When rock-salt titanium carbide (space group Fm$\bar{3}$m, #225) (biaxial ε$_∥$ = +2%, (111) plane) is calculated with DFT-PBEsol (remark: doubtful), the average Fermi velocity is 5.186 10⁵ m/s.

When AuAlAsCl (space group P3m1) is calculated with rev-vdW-DF2 (remark: doubtful), the average Fermi velocity is 4.194 10⁵ m/s.

In the lab, TiCo2Sn (Fm-3m) at ambient pressure shows an ordered moment of 1.03 μB (for Co, Moment per Co). We ran DFT-PBE on full-Heusler TiCo$_2$Sn (under an applied pressure of 1.5 GPa) and found that its average Fermi velocity is 3.365 10⁵ m/s, its largest on-site spin moment is 1.046 Bohr magnetons, its Drude plasma energy ħω_p averaged over directions is 2.699 eV and its bulk resistivity × MFP, directional mean is 26.80 10⁻¹⁶ Ω m².

When Cu1 Ni1 (space group Cmmm, #65) is calculated with DFT-PBE, the average Fermi velocity is 3.334 10⁵ m/s.